Computed values

When Co2Cu5Ni5 [C2/m] is calculated with SevenNet-0 (machine-learned potential) (remark: without LO-TO splitting), the maximum zone-center phonon frequency (no LO-TO splitting) is 252 cm-1.

We ran GW (G0W0@r²SCAN) on C17H10FN3O2 [P-1] (at 1.5 GPa) and found that its calculated lowest direct band-gap energy E_dir is 3.956 eV.

When Ta2Co [I4/mcm] (+3% uniaxial strain along [110], other dimensions held) is calculated with r2SCAN, the E(ε) − E(0) is 13.58 meV/atom and the applied uniaxial stress (σ > 0 for tension) is 9.238 GPa.

When NbAuAl [P6_3/mmc] is calculated with PBEsol+DMFT, the highest long-lived on-site d-electron moment in the paramagnetic (PM) phase is 0.245 μ_B, the largest instantaneous d-shell magnetic moment is 1.795 μ_B and the quasiparticle mass enhancement 1/Z is 1.190.

When GeSi5 [P-3m1] (-1% uniaxial strain along [0001]) is calculated with LDA (remark: doubtful: the gap is so narrow that the bands may be inverted), the reciprocal of the direction-averaged inverse hole effective mass is 0.182 m_e.

We ran PBEsol on CoPt3Ni4 [P4/mmm] and found that its net magnetic moment μ is 0.69 Bohr magnetons per atom.

When Ti4FeCo3 [P4/mmm] is calculated with SevenNet-0 (machine-learned potential) (remark: without LO-TO splitting), the maximum zone-center phonon frequency (no LO-TO splitting) is 256 cm-1.

When Ag7Cu [C2/m] is calculated with r²SCAN+rVV10, the electronic density of states near the Fermi level (within about 0.2 eV) is 0.242 states/eV per atom.

When C6H16Al2Cl4N2 [P-1] (at 1 GPa) is calculated with r²SCAN+D3(BJ), the effective mass of electrons is 0.89 m_e.

We ran PBEsol+D3(BJ) on cesium hexafluorobromate(V) [R-3m] (-3% uniaxial strain along [0001]) and found that its calculated band-gap energy is 4.05 eV.

We ran PBEsol on hexagonal lanthanum oxysulphide and found that its density ρ is 5.915 g/cc, its mean nearest-neighbour (NN) spacing is 2.520 Å, its unit cell dimension a is 4.016 Å, its c-axis length is 6.872 Å and its mean distance between the lanthanum site and the 4 closest atoms is 2.402 Å. Experiment gives it a density of 5.77 g/cm³ and a = 4.049, c = 6.939 Å (diffraction).

We ran PBEsol on Na2HgF6 [Fm-3m] and found that its cell volume per atom is 14.3 Å^3/atom.

We ran GAM on LiAgInTaTe4 [P222] and found that its electronic density of states near the Fermi level (within about 0.2 eV) is 0.474 states/eV per atom.

When Cu2ZnZrSSe3 [P1] is calculated with r2SCAN, the density ρ is 5.159 g/cc, the mean nearest-neighbour (NN) spacing is 2.362 Å, the unit cell dimension a is 5.565 Å, the lattice parameter b is 5.643 Å, the c-axis length is 6.894 Å and the mean distance between the zirconium site and the 4 closest atoms is 2.529 Å.

When C3H12AlN [R3m] is calculated with PET-OMat-S+D3(BJ) (machine-learned potential) (remark: doubtful: it relaxed to a cell whose proportions differ from the given one's by over 8%), the cell volume per atom is 9.4 Å^3/atom.

We ran PBEsol+SOC on MnCoGe [P6_3/mmc] and found that its electronic density of states near the Fermi level (within about 0.2 eV) is 0.764 states/eV per atom, its highest spin moment of any atom is 2.445 μ_B and its highest atom-resolved orbital moment mL in absolute value is 0.021 μ_B. Experimentally, it has an ordered moment of 2.4 μB (hexagonal Ni2In-type, for Mn, NMR).

We ran PBEsol+DMFT on HfNbAg [I4mm] and found that its highest long-lived on-site d-electron moment in the paramagnetic (PM) phase is 0.100 μ_B, its largest instantaneous d-shell magnetic moment is 1.761 μ_B and its quasiparticle mass enhancement 1/Z is 1.053.

We ran PBEsol on LaInS2 [R-3m] and found that its effective mass of electrons is 1.18 m_e.

When YFe2GeP [I4mm] (-1.2% uniaxial strain along [110]) is calculated with v2-sregTM, the calculated band-gap energy is 0.00 eV.

When Ti2Ru2CoCuAl2 [P-4m2] is calculated with LDA, the elastic constant C33 is 290.9 GPa, the elastic constant C44 is 117.5 GPa, the Poisson's ratio (Hill) is 0.314, the longitudinal sound speed in the polycrystalline material is 6.594 km s⁻¹, the vt (polycrystal) is 3.433 km s⁻¹ and the elastic Debye temperature θD is 488.9 K.

We ran r2SCAN on ZnSnAsP [I2_12_12_1] (+3.6% uniaxial strain along [100]) and found that its effective mass of electrons is 0.05 m_e.

When MnSn3O8 [R-3m] (on the lattice of MnPt3O8) is calculated with HSE06+BSE, the lowest direct exciton binding energy is 1.351 eV and the excitation energy of the lowest-lying bright excitonic state is 2.424 eV.

We ran PET-MAD-S 1.6 (machine-learned potential) on zinc telluride [P6_422] (-3.6% biaxial strain in the (11-20) plane) and found that its cell volume per atom is 24.9 Å^3/atom. Measurements on unstrained ZnTe (F-43m) find a volume of 28.08 Å³/atom (diffraction).

When ZnCd3S4 [I-42m] is calculated with AM05 (remark: doubtful: it includes the strain energy of another functional's geometry), the enthalpy of formation is -0.61 eV per atom.